DFT results

TiSi2-type TiGe₂, +3% strain applied along the [100] axis; DFT-PBEsol; volume 15.8 Å³ per atom; vs expt.: unstrained TiGe2 (Fddd): volume = 15.97 Å³/atom (diffraction)
FeIr₃ (space group P6₃/mmc); DFT-r2SCAN (remark: not the ground state; doubtful); volume 13.8 Å³ per atom